Calculated properties

With DFT-HSE06, we obtain for a sheet of InS (+2.4% uniaxial strain along a shortest lattice vector, other dimensions held) a computed smallest direct gap of 2.714 eV.
Calculations on tetragonal Hf2ZrTiO8 (space group No. 121) with GW (G0W0 from PBE) yield a computed smallest direct gap of 5.388 eV.
With DFT-PBEsol, we obtain for Ba2CaMoO6 (space group Fm-3m) a computed smallest direct gap of 2.176 eV.
Calculations on HfSnO4 (space group Pmma) (-4.5% biaxial strain in the (100) plane) with DFT-r2SCAN yield a computed smallest direct gap of 4.009 eV.
Calculations on tetragonal ordered AlAs0.5Sb0.5 (space group No. 115) with GW (G0W0 from PBE) yield a computed smallest direct gap of 1.123 eV.
Calculations on monoclinic ordered Mg0.5Zn0.5O (space group No. 8) (ε_biax = +1.5% in the (001) plane) with HSE06@PBE yield a computed smallest direct gap of 3.630 eV. In experiments on Mg0.5Zn0.5O (alloy, P63mc), the band gap is 4.5 eV (film).
With HSE06@PBE, we obtain for Mo3WS5Se3 (space group P3m1) (+1.6% biaxial strain in the (0001) plane) a computed smallest direct gap of 1.812 eV.
With B3PW91, we obtain for hexagonal ordered Sn0.5Ge0.5 (space group No. 186) (ε_biax = +1.2% in the (11-20) plane) a computed smallest direct gap of 0.309 eV.
With DFT-PBE, we obtain for GaAl2B2N5 (space group R3m) (-2.4% uniaxial strain along [0001]) a computed smallest direct gap of 3.736 eV.
Calculations on tetragonal Ca2AlTaO6 (space group No. 87) (uniaxial [100] strain of -1%) with HSE06@PBE yield a computed smallest direct gap of 6.007 eV.
Calculations on orthorhombic TlGaTi2S6 (space group No. 25) with DFT-PBEsol (remark: doubtful: the gap is so narrow that the bands may be crossed or inverted) yield a computed smallest direct gap of 0.422 eV.
With DFT (LDA), we obtain for tetragonal BaSrTi2O6 (space group No. 123) (+1.5% (001) biaxial strain, out-of-plane dimension fixed) a computed smallest direct gap of 1.812 eV. When BaSrTi2O6 (alloy, Pm-3m) is measured, the smallest direct gap is 3.96 eV (film, optical transmittance).
With HSE06+D4, we obtain for wurtzite BN a computed smallest direct gap of 9.878 eV. In experiments on BN (hexagonal (layered), P63/mmc), the smallest direct gap is 6.42 eV (film, 300 K, photocurrent excitation spectroscopy).
With GW (G0W0 from PBE), we obtain for orthorhombic CdZnSSe (space group No. 25) a computed smallest direct gap of 1.628 eV. In experiments on Cd0.5Zn0.5S0.5Se0.5 (wurtzite, P63mc), the band gap is 2.45 eV (film, 300 K, optical transmission).
Calculations on orthorhombic TiO2 (space group No. 62) with GW (G0W0 from PBEsol) yield a computed smallest direct gap of 5.370 eV. When TiO2 (anatase, I41/amd) is measured, the smallest direct gap is 3.5 eV.
With HSE06@PBE, we obtain for B3 AlAs (uniaxial [111] strain of -2%) a computed smallest direct gap of 2.487 eV. Measurements on unstrained AlAs (F-43m) find a smallest direct gap of 3.1 eV (300 K, at Gamma).
With DFT-HSE06, we obtain for trigonal In4Te2SeS (space group No. 156) (uniaxial [11-20] strain of +0.5%) (remark: doubtful: the step to a band edge, which was taken from another method's bands, may not hold here) a computed smallest direct gap of 0.543 eV.
Calculations on rhombohedral Be3Cd2Zn2Te7 (space group No. 160) with DFT-PBEsol yield a computed smallest direct gap of 1.285 eV.
Calculations on orthorhombic ordered Ge0.5Si0.5O2 (space group No. 65) with mBJ yield a computed smallest direct gap of 4.776 eV.
Calculations on an atomically thin sheet of ordered In0.5Ga0.5Se with DFT (LDA) yield a computed smallest direct gap of 1.623 eV.
With HSE06@PBE, we obtain for cubic Cs2LiSbI6 (space group No. 225) (ε_biax = +0.75% in the (001) plane) a computed smallest direct gap of 2.890 eV.
With DFT-HSE06, we obtain for wurtzite AlSb (space group No. 186) a computed smallest direct gap of 1.480 eV. Measurements on AlSb (F-43m) find a smallest direct gap of 2.3 eV.
Calculations on tetragonal NaReO4 (space group No. 141) with PBE0 yield a computed smallest direct gap of 6.244 eV.
Calculations on WMoS4 (space group P-3m1) with DFT-PBE yield a computed smallest direct gap of 1.548 eV. As measured, Mo0.5W0.5S2 (alloy, 2H, P63/mmc) has a smallest direct gap of 1.94 eV (80 K, reflectance spectroscopy).
Calculations on HfSi5N8 (space group I-4) (-0.8% uniaxial strain along [001]) with PBE0@PBE yield a computed smallest direct gap of 5.597 eV.
Calculations on cubic Mg4HfN4 (space group No. 215) with GW (G0W0 from PBE) yield a computed smallest direct gap of 3.768 eV.
Calculations on tetragonal PbTiO3 (space group No. 99) with HSEsol yield a computed smallest direct gap of 3.465 eV.
Calculations on monoclinic TiGeSiO6 (space group No. 3) (uniaxial [001] strain of -1.2%) with PBE0 yield a computed smallest direct gap of 6.848 eV.
With PBE0, we obtain for orthorhombic KLaHf2O6 (space group No. 38) a computed smallest direct gap of 6.132 eV.
With optB88-vdW+U, we obtain for tetragonal Ba2PbTiO6 (space group No. 99) a computed smallest direct gap of 1.145 eV.
With HSE06@PBE, we obtain for SnGe3O8 (space group C2/m) (+0.5% uniaxial strain along [001]) (remark: doubtful: the cell may not be fully relaxed) a computed smallest direct gap of 3.395 eV.
Calculations on ScAl3N4 (space group P-43m) with DFT-r2SCAN yield a computed smallest direct gap of 4.186 eV.